First-principles data

When SnGe (space group F-43m) is calculated with r2SCAN+rVV10 (remark: without LO-TO splitting), the highest zone-center phonon is 240 cm-1.
When scheelite-type YVO4 (space group I41/a) is calculated with GGA-PBEsol (remark: without LO-TO splitting), the highest zone-center phonon is 829 cm-1. When YVO4 (I41/a) is measured, the highest zone-centre phonon is 828 cm⁻¹ (Raman scattering).
We ran GGA-PBE on Nb2AsP (space group Imm2) (remark: without LO-TO splitting) and found that its highest zone-center phonon is 366 cm-1.
We ran GGA-PBEsol on Ti2ZrHfO8 (space group Cm) (remark: without LO-TO splitting) and found that its highest zone-center phonon is 849 cm-1.